Calculations on CaTi2O4 (I4_1/a) with r²SCAN+U yield a D_calc of 3.75 g/cc.

Calculations on CaNiTeO6 (P312) with r²SCAN+U yield a calculated direct gap E_g^dir of 1.99 eV.

With r²SCAN+rVV10, we obtain for AgCu5I6 (P3m1) an average volume per atom of 27.1 Å^3/atom.

With DFT (r2SCAN), we obtain for UTa3 (Fm-3m) a D_calc of 17.08 g/cc, a decomposition energy ΔE_d (compound minus competing phases) of 192 meV atom⁻¹, a cohesion energy of 7.15 eV atom⁻¹ and a DOS at the Fermi level of 0.91 per eV per atom.

With hybrid DFT (HSE06), we obtain for Bi(OH)F2 (P1) a calculated energy band gap of 5.48 eV.

Calculations on NdIrSi (P2_13) with DFT (PBE) yield an average volume per atom of 21.4 Å^3/atom.

Calculations on antifluorite K2O (Fm-3m) with hybrid DFT (HSE06) yield a calculated energy band gap of 3.09 eV.

With DFT (r2SCAN), we obtain for Gd3PdAl5 (P-62m) an absolute spin polarisation at the Fermi level of 6 %.

With DFT (PBE), we obtain for Ti2AlN (P6_3/mmc) a calculated energy band gap of 0.00 eV. In the lab, it shows a band gap of 0 eV (MAX phase, a metal, no gap).

With r²SCAN+U, we obtain for FeF3 (Immm) a net magnetic moment μ of 0.00 μ_B/atom.

Calculations on A-type Y2O3 (P-3m1) with hybrid DFT (HSE06) yield a calculated direct gap E_g^dir of 6.03 eV. Experiment gives Y2O3 (bixbyite, Ia-3) a band gap of 5.5 eV.

With r²SCAN+U+rVV10, we obtain for CsNiMoCl6 (P-6m2) a net magnetic moment μ of 0.00 μ_B/atom.

With hybrid DFT (HSE06), we obtain for FeTiTe (F-43m) a calculated direct gap E_g^dir of 2.64 eV.

With DFT (r2SCAN), we obtain for B2O3 (C2) a calculated energy band gap of 7.84 eV. Measurements on B2O3 (amorphous) find an optical gap of 7.2 eV.

Calculations on Lu4BiO4Br (P-1) with DFT (r2SCAN) yield a ΔH_f of -3.05 eV atom⁻¹.

With r²SCAN+rVV10, we obtain for BaMnPF (P4/nmm) a calculated energy band gap of 1.19 eV.